| formula | symmetry | system | experiment | method | calculated band gap [eV] |
|---|---|---|---|---|---|
| monoclinic MgBePbGeAs₄ | C2 | on the lattice of MgBeSnPbAs4 | - | HSE06 | 0.6 |
| ZnNbVO6 | Cm | - | - | M08-HX | 7.4 |
| triclinic ordered TiAl₁.₅In₀.₅N₃ | P1 | - | - | HSE06 | 1.0 |
| monoclinic SrAuO₂ | C2/m | -1.5% uniaxial strain along [010], other dimensions held | - | mBJ | 2.3 |
| tetragonal InSn₃ | I4̄2d | - | - | HSE06 | 0.0 |
| orthorhombic ordered Mg₀.₅Cd₀.₂₅Zn₀.₂₅O | Cmmm | - | - | PBEsol | 0.9 |
| tetragonal CdPd₅Zn₂ | I4/mmm | - | - | PBEsol | 0.0 |
| pyrite-type PbO2 | Pa-3 | - | PbO2 (β, P42/mnm): optical gap = 1.7 eV | HSE12s | 0.0 |
| orthorhombic Pt₂FePd | Imm2 | - | - | r2SCAN | 0.0 |
| tetragonal Au₂Sn₃Pb | P4̄m2 | - | - | PBEsol | 0.0 |
| cubic TiIr₅ | F4̄3m | - | - | PBEsol+DMFT | 0.0 |
| tetragonal FeIr₆Cu | P4/mmm | -2.4% uniaxial strain along [110] | - | LAK | 0.0 |
| monoclinic ordered W₀.₅Mo₀.₅S₀.₅Se₁.₅ | P2₁/m | - | - | HSE06@PBE | 1.3 |
| orthorhombic Cu₂ZnTiS₂Se₂ | Fmm2 | - | - | DD-r2SCANH | 1.2 |
| sulvanite Cu₃VS₄ | - | - | band gap = 1.3 eV (infrared absorption edge) | evGW@r2SCAN | 2.5 |
| hexagonal TiPo | P6₃/mmc | - | - | HSE06 | 0.0 |